formula  space group  theory  result  expt.
ordered Cd0.5Zn0.5As2  F222, No. 22  r2SCAN  volume 23.4 Å³ per atom  -
EuSn  Cmcm, No. 63  r2SCAN  formation energy -0.81 eV per atom  -
Mn2Co4SnSb  P4/mmm, No. 123  PBE  largest atomic moment 3.31 μB; magnetisation 1.19 T; size of the spin polarisation at Fermi level 100 %; lead of parallel spins over the best other order 89 meV per magnetic atom  Co2MnSn0.5Sb0.5 (alloy, Fm-3m): saturation moment per atom = 1.315 μB (5 K, SQUID)
La4RhCl5  Immm, No. 71  r2SCAN+rVV10  magnetic moment 0.00 μB per atom  -